Calculations on beta-Mg3As2 (P-3m1) with HSE06@PBE yield a calculated smallest direct gap of 1.655 eV. Experiment gives Mg3As2 (cubic, Ia-3) a band gap of 2.6 eV. Calculations on 4H-SiC (P6₃mc) ((0001) plane strained biaxially by +4.5%) with revPBE yield an energy relative to the unstrained structure of 66.75 meV atom⁻¹ and a half-trace of the in-plane stress tensor (compression negative) of 20.90 GPa. With DFT-LDA, we obtain for orthorhombic GeS ((100) plane strained biaxially by +1.2%) (remark: without LO-TO splitting) a highest optical phonon frequency at Γ of 309 cm⁻¹. Calculations on Ta2Si3C5 (I-4m2) (-0.8% biaxial strain in the (001) plane) with DFT (PBE) yield a calculated energy band gap of 0.00 eV. Calculations on a two-dimensional crystal of InGaSSe with HSE06 hybrid DFT yield an ionization potential (IP) of 6.55 eV. Calculations on Sn₂GeSiO₈ (C2/m) with SevenNet-l3i5 (machine-learned potential) yield a polycrystalline transverse sound velocity of 4.125 km s⁻¹ and an elastic-constant Debye temperature T_D of 620.3 K. With WC, we obtain for Ca₃SiSe (P3m1) a calculated smallest direct gap of 0.772 eV. Calculations on In4S3Te3 (C2/m) with rVV10 yield an electronic density of states near the Fermi level (within about 0.2 eV) of 0.193 states/eV per atom. With DFT (PBE), we obtain for a two-dimensional crystal of GeS₂ an EA of 4.34 eV. Calculations on SnSi₅C₆ (P3m1) ((101̄0) plane strained biaxially by -3.6%) with GFN1-xTB (tight binding) yield an electron band mass of 0.77 m₀. Calculations on In (Pm3̄m) with DFT (PBEsol) yield an atomic volume of 27.5 Å³/atom. Experiment gives In (I4/mmm) a volume of 26.14 Å³/atom (diffraction). Calculations on Sn5Ge4Si (Cm) (+3% uniaxial strain along [010]) with r2SCAN meta-GGA yield an a-axis lattice constant of 14.23 angstrom, a length of lattice vector b of 4.435 angstrom, a lattice constant c of 10.49 angstrom, a ρ of 5.273 g/cm3, a ⟨d_NN⟩ of 2.555 angstrom and a shortest Sn nearest-neighbour distance of 2.623 angstrom. With RPBE, we obtain for Sr₂HfSnO₆ (P4/mmm) (remark: doubtful) a harmonic average of the effective mass of holes over crystal directions of 1.176 m₀. Calculations on TiSnS4 (P-6m2) with r2SCAN+rVV10 yield a calculated energy band gap of 0.16 eV. With PET-OMat-S+D3(BJ) (machine-learned potential), we obtain for SnO₂ (P6₂22) an atomic volume of 22.8 Å³/atom. Experiment gives SnO2 (P42/mnm) a volume of 11.92 Å³/atom (diffraction). With PBE+D3, we obtain for a two-dimensional crystal of Sb₂STe₂ (biaxial strain ε_∥ = +0.75%) an energy relative to the unstrained structure of 0.908 meV atom⁻¹ and an average in-plane stress (tensile positive) of 0.637 N/m. Calculations on TiCrO₃ (R3̄) with DFT (PBEsol) yield an electronic density of states near the Fermi level (within about 0.2 eV) of 0.358 states/eV per atom, a spin polarization near E_F of 1.70 % and a largest on-site spin moment of 2.391 Bohr magnetons. Calculations on TaVO₅ (P2/m) (at 20 GPa) with BLYP (remark: doubtful) yield an electron band mass of 0.61 m₀. With WC, we obtain for a two-dimensional crystal of HfWSe₂Te₂ an electronic density of states near the Fermi level (within about 0.2 eV) of 0.568 states/eV per atom. Calculations on HfSiC₂ (P3m1) (sheared by +1.5% between the [11̄00] and [0001] axes) with DFT (PBE) (remark: without LO-TO splitting) yield a highest optical phonon frequency at Γ of 804 cm⁻¹. With DFT (PBE), we obtain for a two-dimensional crystal of BaPbSn₂F₈ (biaxial strain ε_∥ = +1.5%) an EA of 1.67 eV. Calculations on C15 YRh₂ ((001) plane strained biaxially by -2.25%) with DFT-LDA (remark: doubtful: the k-mesh, or the interpolation on it, may be too coarse) yield an electronic density of states near the Fermi level (within about 0.2 eV) of 0.553 states/eV per atom. Calculations on tetragonal Ruddlesden-Popper Sr₃Hf₂O₇ (at 1.5 GPa) with HSE06 hybrid DFT yield a calculated energy band gap of 5.24 eV. Calculations on WMoSe4 (P-6m2) (-1.2% biaxial strain in the (0001) plane) with PBE+D3(BJ) yield an atomic volume of 19.4 Å³/atom.